Calculated properties

- BaYMnH<sub>6</sub> [F-43m]: HSEsol, of the electrons alone, at long wavelengths birefringence 0.000, refractive index 2.404
- ScAlCTe [P4<sub>1</sub>]: r²SCAN, of the electrons alone, at long wavelengths birefringence 0.017, refractive index 3.047
- LuScO<sub>3</sub> [P6<sub>3</sub>cm]: PBE0, of the electrons alone, at long wavelengths birefringence 0.042, refractive index 1.937
- cubic BaZrO<sub>3</sub>: r²SCAN, of the electrons alone, at long wavelengths birefringence 0.000, refractive index 2.117
- K<sub>7</sub>NaNb<sub>8</sub>O<sub>16</sub>F<sub>16</sub> [P1]: r²SCANh, of the electrons alone, at long wavelengths birefringence 0.201, refractive index 1.730
- Cu<sub>2</sub>B<sub>2</sub>SeS<sub>3</sub> [C2]: r²SCAN, of the electrons alone, at long wavelengths birefringence 0.085, refractive index 2.842
- LaScO3 [P42mc]: r²SCAN, of the electrons alone, at long wavelengths birefringence 0.033, refractive index 2.163 [expt.: LaScO3 (Pnma): refractive index 2.11 (film, ellipsometry at 400 nm)]
- LaAlN<sub>2</sub> [P2<sub>1</sub>/c]: HSE06, of the electrons alone, at long wavelengths birefringence 0.029, refractive index 2.406
- TaOBr<sub>3</sub> [P2<sub>1</sub>/m]: r²SCAN, of the electrons alone, at long wavelengths birefringence 0.230, refractive index 1.823
- ZnWO4 [P2/c]: r²SCANh, of the electrons alone, at long wavelengths birefringence 0.148, refractive index 2.147 [expt.: refractive index 2.2]
- Li2BiAuO4 [I4/mcm]: HSE06, of the electrons alone, at long wavelengths birefringence 0.155, refractive index 2.583
- Sr<sub>2</sub>PaP<sub>3</sub> [C2/c]: r²SCAN, of the electrons alone, at long wavelengths birefringence 0.337, refractive index 3.241
- chalcopyrite CuBTe<sub>2</sub>: HSE06+D3, of the electrons alone, at long wavelengths birefringence 0.012, refractive index 3.104
- ZrSi<sub>2</sub>O<sub>6</sub> [C2/c]: r²SCAN, of the electrons alone, at long wavelengths birefringence 0.057, refractive index 1.729
- RhTeI [R3m]: HSE06+D3, of the electrons alone, at long wavelengths birefringence 0.786, refractive index 3.464
- Ba<sub>2</sub>MoO<sub>5</sub> [Pna2<sub>1</sub>]: r²SCAN, of the electrons alone, at long wavelengths birefringence 0.074, refractive index 2.070
- CaGaB3O7 [Cmme]: r²SCAN, of the electrons alone, at long wavelengths birefringence 0.042, refractive index 1.778
- K<sub>2</sub>CdSnTeSeS<sub>2</sub> [Cm]: r²SCANh, of the electrons alone, at long wavelengths birefringence 0.428, refractive index 2.219
- CsRb<sub>2</sub>Hf<sub>3</sub>Ge<sub>3</sub>TaO<sub>16</sub> [Cmc2<sub>1</sub>]: r²SCANh, of the electrons alone, at long wavelengths birefringence 0.012, refractive index 1.575
- CsRbLuGaO<sub>4</sub> [I-4]: r²SCANh, of the electrons alone, at long wavelengths birefringence 0.024, refractive index 1.723
- Gd<sub>2</sub>AlSbO<sub>7</sub> [Imma]: HSE06, on the structure from r²SCAN, of the electrons alone, at long wavelengths birefringence 0.038, refractive index 1.963
- LiAlTiO<sub>4</sub> [Pnma]: r²SCANh, of the electrons alone, at long wavelengths birefringence 0.081, refractive index 2.021
- cubic SrHfO3 [Pm-3m]: PBE0, of the electrons alone, at long wavelengths birefringence 0.000, refractive index 1.962
- MgSi<sub>2</sub>B<sub>2</sub>O<sub>8</sub> [Pnma]: r²SCAN, of the electrons alone, at long wavelengths birefringence 0.007, refractive index 1.637